First-principles data

1. orthorhombic Ga₃Al₃NSb₅ [Pmm2]: PET-OMAD-S (machine-learned potential) (remark: without LO-TO splitting) highest-frequency Γ mode without LO–TO splitting 353 cm-1
2. rhombohedral PbBi₂TiO₆ [R3]: MACE-MPA-0+D3(BJ) (machine-learned potential) (remark: without LO-TO splitting) highest-frequency Γ mode without LO–TO splitting 574 cm-1
3. nitratine (sodium nitrate) [R3̄c]: DFT-r2SCAN (remark: without LO-TO splitting) highest-frequency Γ mode without LO–TO splitting 1410 cm-1 [experiment: NaNO3 (R-3c): highest zone-centre phonon = 1384 cm⁻¹ (powder, film, micro-Raman)]
4. CuPt-ordered InGaSb₂ [R3m]: PET-OMat-S (machine-learned potential) (remark: without LO-TO splitting) highest-frequency Γ mode without LO–TO splitting 193 cm-1
5. anatase (titania), +1% biaxial strain in the (001) plane: PET-MAD-S 1.6 (machine-learned potential) (remark: without LO-TO splitting) highest-frequency Γ mode without LO–TO splitting 579 cm-1 [experiment: unstrained TiO2 (anatase, I41/amd): highest zone-centre phonon = 639 cm⁻¹ (powder, Raman)]
6. Al2SeS, sheet, on the lattice of Ga2SeS: PET-MAD-S 1.6 (machine-learned potential) (remark: without LO-TO splitting) highest-frequency Γ mode without LO–TO splitting 457 cm-1
7. monoclinic ThHf₂O₆ [C2/m]: DFT-r2SCAN (remark: without LO-TO splitting) highest-frequency Γ mode without LO–TO splitting 729 cm-1
8. monoclinic Pt₃IrSi₄ [Pm]: PET-OMat-S (machine-learned potential) (remark: without LO-TO splitting) highest-frequency Γ mode without LO–TO splitting 423 cm-1